First-principles data

At the r2SCAN level, rhombohedral Ge3 Pt2 Rh1 in R3̄c shows a volume of 16.7 Å³/atom.

According to r2SCAN+rVV10, Rb7O2I3 in Cmmm has a volume of 35.2 Å³/atom.

According to r2SCAN, rhombohedral Si2 V3 W3 in R32 has a volume of 13.7 Å³/atom.

At the r2SCAN level, tetragonal Ca1 Y8 in I4/mmm shows a volume of 34.7 Å³/atom.

At the r2SCAN+rVV10 level, triclinic Br3 F1 Pu1 in P1 shows a volume of 30.8 Å³/atom.

At the r2SCAN level, rhombohedral Al1 Ba2 P1 Pt6 in R3̄m shows a volume of 21.1 Å³/atom.

According to r2SCAN, monoclinic Ca3 Ir3 La2 O14 in C2/m has a volume of 13.2 Å³/atom.

According to r2SCAN, tetragonal Ag2 Ba1 Sn2 in I4/mmm has a volume of 27.0 Å³/atom. When it is measured, the volume is 26.26 Å³/atom (diffraction).

According to r2SCAN, orthorhombic Cr1 V1 Zr1 in Imma has a volume of 16.5 Å³/atom.

According to r2SCAN, K3LiPtO4 in C2/c has a volume of 16.2 Å³/atom.

At the r2SCAN level, trigonal Ag2 Al1 O4 Sc1 in P3̄m1 shows a volume of 12.4 Å³/atom.

At the r2SCAN level, triclinic N2 Nb1 O1 Y1 in P1 shows a volume of 12.4 Å³/atom.

According to r2SCAN, Ba2Pt5Au12 in R-3m has a volume of 19.6 Å³/atom.

At the r2SCAN level, ZrNiAl4 in Cmcm shows a volume of 15.8 Å³/atom.

At the r2SCAN level, cubic Ni1 Ti1 Zn2 in F4̄3m shows a volume of 13.1 Å³/atom.

According to r2SCAN, orthorhombic In5 Mg1 Sc2 in Amm2 has a volume of 22.5 Å³/atom.

According to r2SCAN+rVV10, hexagonal Fe1 Y1 in P6₃/mmc has a volume of 22.9 Å³/atom.

At the r2SCAN level, Sc3InO in Cmcm shows a volume of 18.8 Å³/atom.

At the r2SCAN level, ZrTiAs2Te2 in Imm2 shows a volume of 21.7 Å³/atom.

According to r2SCAN, orthorhombic ordered Mg₀.₅Zn₁.₅Ga in Immm has a volume of 16.8 Å³/atom.

According to r2SCAN, orthorhombic Co1 Ni3 in Pmm2 has a volume of 10.6 Å³/atom.

According to r2SCAN, monoclinic P1 Pd3 Sb1 in P2₁/c has a volume of 17.2 Å³/atom.

At the r2SCAN level, YCu4Au in F-43m shows a volume of 14.7 Å³/atom.

At the r2SCAN level, tetragonal Rh5 Sc4 Zn1 in P4/mmm shows a volume of 15.8 Å³/atom.